Computed values

compound	space group	case	theory	result	experimental value
SrO2	C2/c	-2.25% biaxial strain in the (001) plane	PBEsol	volume 14.5 Å³/atom	unstrained SrO2 (I4/mmm): volume = 13.76 Å³/atom (diffraction)
Cs2KIn2I5	C2/m	-	N12	electron effective mass 0.86 m_e	-
Rb2LaBiS4	P2/m	-	r2SCAN+SOC	volume 29.9 Å³/atom	-
CsRbLiInH6	P3m1	-	PBEsol+D3(BJ)+SOC	hole mass (harmonic mean over directions) 0.763 m_e	-
Pb3Zn2SeTe4	R3m	-	PBEsol	lowest optical phonon at the zone centre (negative if imaginary) -39.87 cm⁻¹	-
ordered ZnTe0.25S0.75	Pm	-	r2SCAN+rVV10	electron effective mass 0.20 m_e	-
NaAgAl2S4	I-4	+2% biaxial strain in the (001) plane	PBEsol	volume 21.6 Å³/atom	-
ordered Ta1.5Nb0.5Re	P4/mmm	-	vdW-DF-cx	formation energy -0.31 eV/atom	-